First-principles data

At the rVV10 level, AlBCSe [P3m1, No. 156] shows a frequency of the lowest Γ-point optical mode (negative values denote imaginary frequencies) of 81.40 1/cm.

According to r2SCAN meta-GGA, anatase HfO2 [I41/amd] has a volume per atom of 13.8 Å^3/atom. Measurements on HfO2 (P21/c) find a volume of 11.53 Å³/atom (diffraction).

At the GGA-PBE level, a nanosheet of Sn<sub>3</sub>BaO<sub>4</sub> (remark: doubtful) shows an electron affinity χ of 3.36 eV.

At the SevenNet-l3i5 (machine-learned potential) level, Zn<sub>3</sub>PbSe<sub>2</sub>Te<sub>2</sub> [Pm, No. 6] shows a volume per atom of 29.6 Å^3/atom.